When ordered Zn0.5Hg0.5Se0.75Te0.25 (No. 6) (at 6 GPa) is calculated with HSE06 hybrid DFT, the calculated Eg (direct) is 0.839 eV.
We ran GGA-PBEsol on HfGe2N4 (No. 6) and found that its calculated Eg (direct) is 1.304 eV.
We ran HSE06 hybrid DFT on HfSSe (No. 156) and found that its calculated Eg (direct) is 2.464 eV.
We ran GGA-PBEsol on ordered Ga0.5Al0.5Sb0.5As0.5 (No. 160) and found that its calculated Eg (direct) is 0.387 eV.
We ran HSE06@PBE on ordered Sn0.25Si0.75O2 (No. 65) and found that its calculated Eg (direct) is 5.037 eV.
In the lab, LiInS2 (Pna21) shows a band gap of 3.56 eV (298 K). We ran GW (G₀W₀@PBE) on LiInS2 (No. 156) and found that its calculated Eg (direct) is 1.950 eV.
When Y3Sc2AlN6 (No. 10) is calculated with HSE06 hybrid DFT, the calculated Eg (direct) is 1.226 eV.
Experiment gives unstrained GaN (wurtzite, P63mc) a band gap of 3.4 eV (optical). When wurtzite GaN (No. 186) (+1.6% biaxial strain parallel to (10-10)) is calculated with GGA-PBE, the calculated Eg (direct) is 1.446 eV.
We ran HSE06@PBE on ordered In0.5Ga0.5S0.5Te0.5 (No. 6) (+1.6% biaxial strain parallel to (001)) and found that its calculated Eg (direct) is 1.480 eV.
When ordered Mo0.25W0.75Te2 (No. 44) is calculated with r2SCAN meta-GGA, the calculated Eg (direct) is 1.045 eV.
We ran GFN1-xTB (tight binding) on ordered W0.75Mo0.25SSe (No. 8) (shear strain of +4.5% between the [001] and [010] directions) and found that its calculated Eg (direct) is 1.562 eV.
We ran HSE06 hybrid DFT on a two-dimensional structure of BiSbSe2Te and found that its calculated Eg (direct) is 1.687 eV.